DFT results

- hcp lanthanum, -2.25% equibiaxial strain in (10-10): PBEsol density of states within about 0.2 eV of the Fermi energy 1.733 states/eV per atom, Drude ħω_p (rms average over x, y and z) 5.438 eV, direction-averaged ρλ 8.091 10⁻¹⁶ Ω m², ΔE vs. the undeformed cell 7.191 meV per atom, average in-plane normal stress (+ tensile, − compressive) -1.472 GPa
- MgZnO2 in R-3m, +1.6% uniaxial strain along [1-100], other dimensions held: PET-OMAD-S (machine-learned potential) (remark: without LO-TO splitting) highest optical phonon frequency at Γ 522 cm^-1
- AuZn2 in Fm-3m: PBEsol theoretical density 10.12 g/cm3, average nearest-neighbor distance 2.595 Å, unit-cell edge length a 5.992 Å, average nearest-neighbor distance at the 4-coordinate Zn site 2.595 Å
- CuLi2Sb in F-43m: PBEsol bulk modulus 59 GPa
- L10 AuCu in P4/mmm: PET-OMAD-S (machine-learned potential) bulk modulus 155 GPa [experimental value: AuCu (alloy, Fm-3m): bulk modulus = 163 GPa ((C11+2C12)/3 from measured elastic constants)]
- zinc-blende ZnSe in F-43m: PBEsol unit-cell edge length a 5.638 Å, theoretical density 5.350 g/cm3, average nearest-neighbor distance 2.441 Å [experimental value: a = 5.671 Å (cubic), density = 5.266 g/cm³ (cubic, 300 K)]
- GeHfNi in F-43m: GW (G0W0@PBE) calculated E_g (direct) 2.025 eV
- LaIn3 in Pm-3m: PBE (remark: doubtful) average band velocity magnitude at E_F 6.677 10⁵ m/s
- AlB2-type YB2 in P6/mmm, +1.5% biaxial strain in the (10-10) plane, other dimensions held: r2SCAN (remark: without LO-TO splitting) highest optical phonon frequency at Γ 605 cm^-1
- cesium bromide (CsBr) in Fm-3m, using the CsI cell parameters: PBEsol (remark: doubtful) direction-averaged hole mass m_h (harmonic mean) 1.894 m0
- antifluorite Mg2Sn in Fm-3m, -1.5% biaxial strain in the (001) plane: optB88-vdW density of states within about 0.2 eV of the Fermi energy 0.071 states/eV per atom, ΔE vs. the undeformed cell 3.189 meV per atom, average in-plane normal stress (+ tensile, − compressive) -1.391 GPa
- titanium diphosphide (TiP2) in P6/mmm: PBE (remark: doubtful: it includes the strain energy of another functional's geometry) ΔH_f -0.1 eV/atom
- AlCaHSi in P3m1: PBEsol V/N 17 Å^3/atom
- ZrAg2Cd in Fm-3m: PET-OMAD-S (machine-learned potential) bulk modulus 109 GPa
- Mg3PbSe4 in Pm-3m: LDA bulk modulus 64 GPa
- CNNb4Ru2 in P-3m1: PET-MAD-S 1.6 (machine-learned potential) G_H 61.70 GPa, E_VRH 170.0 GPa, second-order elastic constant C11 361.5 GPa, second-order elastic constant C12 117.6 GPa, second-order elastic constant C13 184.9 GPa, second-order elastic constant C33 404.8 GPa
- wurtzite boron nitride, +2% equibiaxial strain in (10-10): PET-OMat-S (machine-learned potential) V/N 6 Å^3/atom [experimental value: unstrained BN (F-43m): volume = 5.91 Å³/atom (diffraction)]
- ordered GaP0.5As0.5 in P3m1: PBEsol Debye temperature from elastic constants 374.6 K
- C3Hf2Ti in Immm: PBEsol density of states within about 0.2 eV of the Fermi energy 0.147 states/eV per atom, G_H 185.2 GPa, E_VRH 447.2 GPa, Poisson's ratio (Voigt–Reuss–Hill average) 0.207, polycrystalline longitudinal sound velocity 6.875 km s⁻¹, aggregate shear-wave velocity V_S 4.178 km s⁻¹
- AlBP2 in P-4m2, -0.75% biaxial strain in the (110) plane: PBEsol out-of-plane strain ε_⊥ for the (110) orientation 0.681 %
- cubic cadmium telluride, uniaxial strain ∥ [111]: -3%: Stillinger-Weber (force field) ΔE vs. the undeformed cell 4.287 meV per atom, uniaxial stress (tension positive) -1.312 GPa
- AgNi2Sn in Fm-3m: MACE-MPA-0 (machine-learned potential) ΔH_f 0.0 eV/atom
- ScPb3Se4 in Pm-3m: PET-OMAD-S (machine-learned potential) Debye temperature from elastic constants 188.5 K
- BeSiTa in P63/mmc: WC density of states within about 0.2 eV of the Fermi energy 0.322 states/eV per atom
- CsCl-type GaRh: r2SCAN+SOC density of states within about 0.2 eV of the Fermi energy 0.395 states/eV per atom, average band velocity magnitude at E_F 4.900 10⁵ m/s
- CN2NbZr2 in I4mm: PBEsol bulk modulus 274 GPa
- hcp Y in P63/mmc, at 2 GPa: PBE density of states within about 0.2 eV of the Fermi energy 1.950 states/eV per atom, average band velocity magnitude at E_F 2.582 10⁵ m/s
- MoRu3 in P4/mmm, using the W3Mo cell parameters: r2SCAN density of states within about 0.2 eV of the Fermi energy 1.133 states/eV per atom, spin polarization P close to the Fermi level -0.70 %, highest spin moment of any atom 1.478 μ_B
- AuCuPd2 in P3m1: PBEsol second-order elastic constant C13 134.0 GPa, second-order elastic constant C33 285.9 GPa, second-order elastic constant C44 44.41 GPa, Drude ħω_p (rms average over x, y and z) 5.749 eV, in-plane Drude plasma frequency 6.087 eV, intraband plasma frequency ω_p (E ∥ c) 5.004 eV
- MgO in Fm-3m, +3% shear strain between [001] and [110]: r2SCAN effective mass of electrons 0.37 m0
- zinc-blende ZnO, +2.4% equibiaxial strain in (001): PBE+D3 lowest Γ-point phonon frequency excluding acoustic modes (imaginary reported as negative) 366.4 cm^-1
- AgCuIn in F-43m: PBEsol Debye temperature from elastic constants 167.8 K